Computed values

Formula; Symmetry; Case; Theory; Volume [Å³ per atom]; lab value
ordered CaCuAs0.5Sb0.5; P-6m2; -; DFT-PBEsol; 20.9; -
C18H16N2O4; P-1; -; rVV10; 9.3; volume 9.92 Å³/atom (293 K, diffraction)
ScOCl; Pmmn; -; SevenNet-0+D3(BJ) (machine-learned potential); 18.2; -
Mg3RuPd2InGa2; Amm2; -; r2SCAN+rVV10+SOC; 16.7; -
LaAuO2; Pnnm; +0.5% biaxial strain in the (010) plane; CHGNet 0.3.0 (machine-learned potential); 18.2; -
rock-salt BaS; Fm-3m; -; MACE-MPA-0 (machine-learned potential); 33.8; volume 32.58 Å³/atom (diffraction)
ordered Hf0.5Ti0.5TaSeTe3; P1; -; rVV10; 27.7; -
Co3FePdNi3; P4mm; -; DFT-PBEsol; 11.1; -
Ag2AuCu5; Amm2; at 15 GPa; r2SCAN+D3(BJ); 12.5; -
PdPtAu7; P-31m; -; PET-OMat-S (machine-learned potential); 17.3; -
Fr3KBr4; Cmmm; -3% uniaxial strain along [010]; DFT (r2SCAN); 46.9; -
ordered Ga0.625Al0.375Te0.375Se0.625; P3m1; -; r2SCAN+D3(BJ); 26.9; -
ordered Sc0.4In0.4Al0.2N; R-3m; R-3m order with 0% unlike pairs; MACE-MPA-0 (machine-learned potential); 11.5; -
L12 Fe3Ga; Pm-3m; -0.75% uniaxial strain along [111]; r2SCAN+rVV10; 11.9; unstrained Fe3Ga (Pm-3m): volume 12.45 Å³/atom (diffraction)
BaSrTiS4; I4mm; -; DFT-PBEsol; 23.7; -
Hg4Cd2SeTe5; Cm; -; Stillinger-Weber (force field); 32.7; -
NaTbO2; R-3m; -; MACE-MPA-0 (machine-learned potential); 14.4; -
Au7Cu2; P-31m; -; EAM (force field); 15.9; -
CuZrF6; R-3; -; SevenNet-l3i5 (machine-learned potential); 15.8; -
Sr3SiO; Imma; -; hybrid DFT (HSE06); 25.6; Sr3SiO (Pnma): volume 25.54 Å³/atom (diffraction)
ordered Ba0.5Sr0.5SnCl6; R-3m; -; DFT-PBEsol; 32.5; -
CS14; R-3m; at 4 GPa; rVV10; 21.4; CS14 (R-3m) at ambient pressure: volume 25.30 Å³/atom (diffraction)
Fe2Co2Ni; R3m; -1.2% biaxial strain in the (0001) plane; EAM (force field); 11.1; -
Pb4Mg2Se3Te3; Cm; at 1.5 GPa; CHGNet 0.3.0 (machine-learned potential); 28.7; -
ordered Hf0.75Zr0.25Sb0.5As0.5; P-6m2; -; DFT-PBEsol; 21.3; -
YRhH6; R-3m; -1% uniaxial strain along [0001]; SevenNet-0 (machine-learned potential); 8.8; -
antiperovskite Ca3SnO; Pm-3m; -; WC; 21.9; volume 22.59 Å³/atom (diffraction)
In4N3P; Cm; +0.8% biaxial strain in the (001) plane; GFN1-xTB (tight binding); 19.8; -
NbCrN; P4/nmm; -; DFT (r2SCAN); 11.1; volume 11.36 Å³/atom (diffraction)
Ti2TaIr; P4/mmm; -; DFT (r2SCAN); 16.1; -
Rb2Ge2Se5; P21/c; -; MACE-MPA-0 (machine-learned potential); 36.7; -
H4SnNI3; R3; -; MACE-MPA-0 (machine-learned potential); 28.4; -